Calculations on La5Mo4O16 (P1) with r²SCAN+U yield a compression modulus of 139 GPa.
Calculations on the (331) facet of Heusler Co$_{2}$NbGa with r²SCAN yield a surface energy per unit area of 2.64 J m-2.
With r²SCAN+DMFT at 600 K, we obtain for Ti2VO4 (Fdd2) (double counting: following, kelvin: 600) a smaller of the magnetic-ion shares of the valence and conduction band edge states in DMFT, taken as 0 when no gap exists or a wide band sets it of 0.00 %.
With r²SCAN+DMFT at 600 K, paramagnetic, we obtain for tetragonal Sr$_{5}$Cu$_{2}$O$_{8}$ (I4/mmm) a DMFT instantaneous local magnetic moment of 0.787 Bohr magnetons, a long-time local moment from DMFT of 0.01 Bohr magnetons and a paramagnetic DMFT band gap of 1.9 eV.
With r²SCAN, we obtain for Ti4SnSb (I4mm) a largest local moment of 0.68 Bohr magnetons, a net magnetization of 0.00 T, a magnitude of the spin polarisation of the Fermi-level density of states of 0.00 % and a FM stabilisation energy against the most favourable competing order of -5 meV per magnetic atom.
With HSE06, we obtain for triclinic InAsO$_{4}$·H$_{2}$O (P-1) a calculated lowest direct bandgap of 4.44 eV.
With r²SCAN, we obtain for CuRh2O4 (I41/amd) a largest local moment of 0.43 Bohr magnetons, a net magnetization of 0.15 T, a magnitude of the spin polarisation of the Fermi-level density of states of 94 % and a FM stabilisation energy against the most favourable competing order of 11 meV per magnetic atom. Measurements on it find an ordered moment of 0.56 μB (for Cu, reduced by quantum fluctuations, at 4 K, by neutron diffraction, on a powder).
Calculations on TiN with derived from r²SCAN and from the RPA on formation and cohesion (on r²SCAN's orbitals) yield a random-phase approximation energy of formation relative to the DFT value of 0.183 eV/atom.
Calculations on orthorhombic TaFeGe (Pnma) with GGA-PBEsol yield a density of 12.46 g/cm3, an energy relative to competing phases of -46 meV per atom and a DOS at the Fermi level of 0.82 per eV per atom.
Calculations on tetragonal YIn(AsO$_{4}$)$_{2}$ (I-4m2) with AFQMC on the volume (with the RPA's size correction) yield a bulk modulus K calculated with AFQMC of 149.8 GPa, an AFQMC equilibrium volume of 12.49 Å³ per atom and a relative AFQMC correction to the equilibrium volume of -1.1 %.
With r²SCAN, we obtain for trigonal MnCoGa (P3m1) a compression modulus of 132 GPa.
Calculations on Ba2Ir3O8 (C2/m) with r²SCAN yield a magnetization M of 0.23 μB/atom.